{"formula": "BaCaSbH", "sg": "P6̄m2", "xc": "DFT-PBEsol", "highest zone-center phonon frequency of the computed cell [cm⁻¹]": 860.0}
{"formula": "Cu₄InAu₃Sn₄", "sg": "I4̄2m", "xc": "DFT (r2SCAN)", "E_form [eV/atom]": 0.00}
{"formula": "Ba₂CoAuN", "sg": "P4/mmm", "xc": "hybrid DFT (HSE06)", "elastic constant C33 [GPa]": 245.0, "elastic constant C44 [GPa]": 18.52, "Poisson's ratio (Voigt–Reuss–Hill average)": 0.291, "aggregate compressional wave velocity V_P [km s⁻¹]": 3.700, "polycrystalline transverse sound velocity [km s⁻¹]": 2.009, "Debye temperature derived from elastic moduli [K]": 233.6}
{"formula": "Mg4BiPN6", "sg": "Cm", "xc": "DFT-PBEsol", "E_form [eV/atom]": -0.55}
{"formula": "GaAl₃As₂Sb₂", "sg": "Cm", "xc": "DFT-PBEsol", "K_0 [GPa]": 61}
{"formula": "NbPd₃", "sg": "Fmmm", "experiment": "NbPd3 (I4/mmm): volume 15.01 Å³/atom (diffraction)", "xc": "r²SCAN+SOC", "volume [Å³/atom]": 15.3}
{"formula": "Co₂Al₂Si", "sg": "P3̄m1", "case": "-2% [0001] uniaxial strain", "xc": "DFT-PBEsol", "average DOS within approximately ±0.2 eV of the Fermi level [states/eV per atom]": 0.610, "E_strain [meV/atom]": 4.683, "uniaxial stress (+ tensile, − compressive) [GPa]": -6.007}
{"formula": "BaSr₃Ca₂S₆", "sg": "Cm", "xc": "hybrid DFT (HSE06)", "remark": "doubtful", "conduction-band effective mass [m_0]": 0.42}
{"formula": "BaYPt2", "sg": "P4/mmm", "case": "on the lattice of CaYPt2", "xc": "HSEsol+SOC", "theoretical E_gap [eV]": 0.00}
{"formula": "Na₂LiRhCl₆", "sg": "R3", "case": "-0.8% [0001] uniaxial strain", "xc": "HLE17", "theoretical smallest valence-to-conduction band gap at the same k-point [eV]": 2.312}
{"formula": "Cu₄MnSe₄", "sg": "I4̄2m", "xc": "hybrid DFT (HSE06)", "E_form [eV/atom]": -0.35}
{"formula": "Sr₃CaZn₂", "sg": "P4/mmm", "xc": "DFT-PBEsol", "remark": "without LO-TO splitting", "highest optical phonon frequency at Γ [cm⁻¹]": 131}
{"formula": "LaY₄Ag", "sg": "P4/mmm", "xc": "DFT-PBEsol", "K_0 [GPa]": 45}
{"formula": "BaPt₄Cd", "sg": "F4̄3m", "case": "+2% equibiaxial strain in (001)", "xc": "DFT (r2SCAN)", "average DOS within approximately ±0.2 eV of the Fermi level [states/eV per atom]": 0.715, "E_strain [meV/atom]": 7.614, "avg. in-plane stress (+ = tension) [GPa]": 2.961}
{"formula": "potassium aurate", "sg": "C2/m", "xc": "optB86b-vdW", "theoretical E_gap [eV]": 1.18}
{"formula": "fluorite-type MgF2", "sg": "Fm-3m", "experiment": "MgF2 (P42/mnm): volume 10.88 Å³/atom (diffraction)", "xc": "WC", "volume [Å³/atom]": 10.2}